Simulation summary

In the lab, C6H4LiNO3 (C2/c) shows a volume of 10.43 Å³/atom (130 K, diffraction). When C6H4LiNO3 in C2/c is calculated with r²SCAN+rVV10, the volume is 10.0 Å3/atom.
When tetragonal NaEuCr2O8 in #82 is calculated with r2SCAN meta-GGA, the volume is 12.3 Å3/atom.
When tetragonal Rb4Mg3Br10 in #139 is calculated with r²SCAN+rVV10, the mean atoms-in-molecules (AIM) charge on Rb is 0.87 e, the mean atoms-in-molecules (AIM) charge on Mg is 1.72 e and the mean atoms-in-molecules (AIM) charge on Br is -0.86 e.
When orthorhombic Sr2Rh2Sn in #43 is calculated with r2SCAN meta-GGA, the interband contribution to ε2 at 3 eV is 9.5 and the interband contribution to ε2 at 5 eV is 4.5.
When tetragonal ZnAlBS4 in #82 is calculated with r2SCAN meta-GGA, the volume is 18.7 Å3/atom.
We ran r²SCAN+rVV10 on Cs3YTh2Se6 in C2/m and found that its product of resistivity and electron mean free path along the least favourable axis is 85.9 ×10⁻¹⁶ Ω m².
When orthorhombic Sc7Sb2Te2 in #44 is calculated with r2SCAN meta-GGA, the electronic density of states N(EF) with SO coupling is 0.69 per eV per atom.
When triclinic C11H9Cl2NO6 in #2 is calculated with r²SCAN+rVV10, the electron effective mass at 15° from [1−11] is 23 m0 and the electron eff. mass (22° off the (100) normal) is 29 m0.
We ran r²SCAN+rVV10 shifted to the HSE06 gap on monoclinic PaHfSe4 in #12 and found that its refractive index at 589 nm at 12° to the c axis is 2.25, its refractive index for 589 nm light polarised parallel to the b-axis is 2.49 and its principal refractive index at 589 nm (17° from a) is 2.53.
We ran r2SCAN meta-GGA on monoclinic Ca3Au4Si2 in #12 and found that its DOS at EF is 0.41 per eV per atom.
We ran r2SCAN meta-GGA on monoclinic La8Ag2Al in #12 and found that its elastic stiffness constant C44 is 19.5 GPa, its elastic stiffness constant C55 is 12.4 GPa, its elastic stiffness constant C66 is 16.8 GPa, its elastic stiffness constant C15 is -3.2 GPa, its elastic stiffness constant C25 is 3.5 GPa and its elastic stiffness constant C35 is -0.8 GPa.
When trigonal Nb3WMn8 in #156 is calculated with r2SCAN meta-GGA, the K0 is 120 GPa.